Simulation summary

Formula  Symmetry  System  experiment  Theory  Remark  Result
CdCaLi4Ge2  R-3m  +2% biaxial strain in (0001), no Poisson relaxation  -  PBE  -  calculated electronic band gap 0.00 eV
In4GaP5  Imm2  P = 0.5 GPa  -  PBEsol  -  CBM effective mass 0.06 mₑ
Sn3Ge3Si4  Imm2  ε_[010] = -0.75%, uniaxial  -  r2SCAN+rVV10  doubtful  density of states within about 0.2 eV of the Fermi energy 0.061 states/eV per atom
Pt7Cr6Y4  R-3m  -  -  PBE  -  maximum local spin moment 3.160 μB
Ti2Nb3N5  I4/mmm  -  -  PET-OMat-S (machine-learned potential)  -  heat of formation -1.27 eV atom⁻¹
Ge2SSe  Pmn21  (010) biaxial strain, ε = -1.5%  -  rev-vdW-DF2  -  harmonic average of the effective mass of holes over crystal directions 0.249 mₑ
H2Hg2SiO5  Imm2  -  -  revTPSS  doubtful: it includes the strain energy of another functional's geometry  heat of formation -1.11 eV atom⁻¹
GeSi2P4  P21/m  -  -  PBEsol  -  P-site bond length averaged over the 3 nearest neighbours 2.285 Å
Si3C5  P-43m  (001) biaxial strain, ε = -0.75%  -  PBE  -  elastic strain energy 1.729 meV per atom; average in-plane stress (σ_xx + σ_yy)/2 (tensile > 0) -3.931 GPa
chalcopyrite InCuSe2  I-42d  ε_[110] = +1.5%, uniaxial  unstrained InCuSe2 (I-42d): volume = 24.30 Å³/atom (293 K, diffraction)  PBE  -  volume 25.6 Å³ per atom
PtV2O6  Cmmm  -  -  PBE+U  -  maximum local spin moment 0.000 μB
GaAl2As3  Imm2  -  -  r²SCAN  -  heat of formation -0.57 eV atom⁻¹